Compound & Space group & Case & Theory & Remark & Result & lab value \\
\hline
tetragonal TlGaSe2 & I4/mcm & - & r2SCAN+rVV10 & - & volume per atom 25.9 Å³/atom & volume = 26.01 Å³/atom (diffraction) \\
rhombohedral V7Mo & R-3m & substitutional Fe on the Mo site, substituted fraction x = 1/4 & PBEsol & - & density of electronic states g(E) within roughly 0.4 eV on either side of the Fermi level 1.378 states/eV per atom & - \\
TiNi3Al4 & I4/mmm & - & PBEsol & - & transverse acoustic velocity v_T in polycrystalline form 3.830 km s⁻¹; Debye characteristic temperature from elastic data 541.2 K & - \\
β-TeI & - & 2D slab, 1 layer thick & r2SCAN+D3(BJ) & - & harmonic average of the effective mass of holes over crystal directions 0.605 m₀ & - \\
(100) tetragonal BaAgBi surface & P4/nmm & t_film = 7.5 Å & LDA & - & ionisation energy 3.34 eV & - \\
Pd2Se3 & Cmcm & sheet, 2 layers & revTPSS & - & electron affinity 4.42 eV & - \\
rhombohedral Sr2ScBiO6 & R-3 & - & M06-SX & - & calculated largest energy gap near the Fermi level 4.444 eV; calculated ε(lowest unoccupied) − ε(highest occupied) 4.444 eV & - \\
TaAu & - & (101) slab, roughly 8 Å in thickness, a {221} face of the cubic parent, outermost gold substituted with mercury & HSE06 & - & density of electronic states g(E) within roughly 0.2 eV on either side of the Fermi level 0.481 states/eV per atom & - \\
MnB4 & - & (010) slab, thickness ≈ 11 Å, C substituted for the outermost B & HISS & - & spin polarization near E_F 54.87 %; max. atomic spin moment m_s 2.798 μ_B & - \\
Ca3In4Ge2 & P31m & Al substituting for In (12-fold site), 1 in 12 & PBEsol & - & substitutional energy 0.14 eV & - \\
orthorhombic AlSiP3 & Pnma & - & PET-OMAD-S (machine-learned potential) & - & formation energy -0.34 eV/atom & - \\
Mg2Cd2ZnTe5 & Cm & neutral Cu interstitial, 40-atom cell, from the pure elements & PBEsol & - & formation enthalpy 1.75 eV & - \\
NbSe5 & Cmcm & - & LDA & doubtful: it includes the strain energy of another functional's geometry & formation energy -0.43 eV/atom & - \\
orthorhombic Mg6CdZnO8 & Cmmm & neutral O vacancy (next to 2 Cd, 2 Mg and 2 Zn), 32-atom supercell, referenced to the pure elements & PBEsol & - & formation enthalpy 3.78 eV & - \\
orthorhombic TiV3 & Cmcm & - & PET-OMAD-S (machine-learned potential) & - & frequency of the lowest Γ-point optical mode (negative values denote imaginary frequencies) 123.2 cm^-1 & - \\
(110) tetragonal V4W3Cr surface & P4/mmm & t_film = 10.7 Å & r2SCAN+rVV10 & - & surface energy per unit area 3.41 J m⁻² & - \\
(110) cubic TaOsSb surface & F-43m & t_film = 6.5 Å & r2SCAN & - & surface energy per unit area 2.14 J m⁻² & - \\
cubic Ni4AuS8 & F-43m & substitutional In on the Au site, substituted fraction x = 1/4 & SevenNet-l3i5 (machine-learned potential) & - & substitutional energy -0.52 eV & - \\
orthorhombic Al2SiO5 & Pnnm & substitutional Te on the Si site, substituted fraction x = 1/4 & HSE06 & - & calculated largest energy gap near the Fermi level 4.967 eV; calculated ε(lowest unoccupied) − ε(highest occupied) 4.967 eV & undoped Al2SiO5 (andalusite, Pnnm): band gap = 9.2 eV (300 K, normal-incidence specular reflectance) \\
tetragonal ScZn2Ge & P4/mmm & substitutional Si on the Ge site, substituted fraction x = 1/8 & SOGGA & - & density of electronic states g(E) within roughly 0.4 eV on either side of the Fermi level 0.305 states/eV per atom & - \\
(001) orthorhombic FeCoNi surface & Pnma & t_film = 7.4 Å & HSE06 & - & calculated band gap 0.00 eV & - \\
monoclinic ZnSbTe2Cl & C2/m & - & PBEsol & - & Debye characteristic temperature from elastic data 168.2 K; harmonic average of the effective mass of holes over crystal directions 0.295 m₀ & - \\
SrMgLaIn & F-43m & (110) surface, 14.0 Å film & r2SCAN+rVV10 & - & WF 3.28 eV & - \\
trigonal InSbCl6 & P312 & neutral Cl self-interstitial, 24-atom supercell, referenced to the pure elements & HSE06+D3(BJ) & doubtful: it includes the strain energy of another functional's geometry & formation enthalpy 1.28 eV & - \\
cubic Mn8V3FeAl4 & Pm-3m & - & r2SCAN & doubtful & formation energy -0.32 eV/atom & - \\
orthorhombic SrBiAs & Cmcm & - & r2SCAN+D3(BJ)+SOC & doubtful & density of electronic states g(E) within roughly 0.2 eV on either side of the Fermi level 0.228 states/eV per atom & - \\
BaAg2SiSTe3 & P1 & neutral S-on-Te antisite (site 2 of 3), 32-atom cell, from the pure elements & HSE06 & doubtful: it includes the strain energy of another functional's geometry & formation enthalpy -0.63 eV & - \\
(10-11) rhombohedral Au3In3Sb surface & R-3 & t_film = 13.2 Å & PBEsol & - & WF 4.31 eV & - \\
trigonal BeAcGeH & P3m1 & neutral Ge antisite on the Be site, 36-atom supercell, referenced to the pure elements & SevenNet-l3i5 (machine-learned potential) & - & formation enthalpy -0.53 eV & - \\
(110) tetragonal Cu8Al surface & I4/mmm & t_film = 10.8 Å & r2SCAN & doubtful & density of electronic states g(E) within roughly 0.2 eV on either side of the Fermi level 0.379 states/eV per atom & - \\
Mg3PtAu2 & P4/mmm & (110) surface, 9.0 Å film & HSE12s & doubtful & density of electronic states g(E) within roughly 0.2 eV on either side of the Fermi level 0.361 states/eV per atom & - \\
trigonal Zr7TaC4 & P3m1 & - & HSE06 & - & density of electronic states g(E) within roughly 0.4 eV on either side of the Fermi level 0.577 states/eV per atom; enthalpy of mixing ΔH_mix from the P-3m1 end members Zr2C and Ta2C 27.93 meV per atom & - \\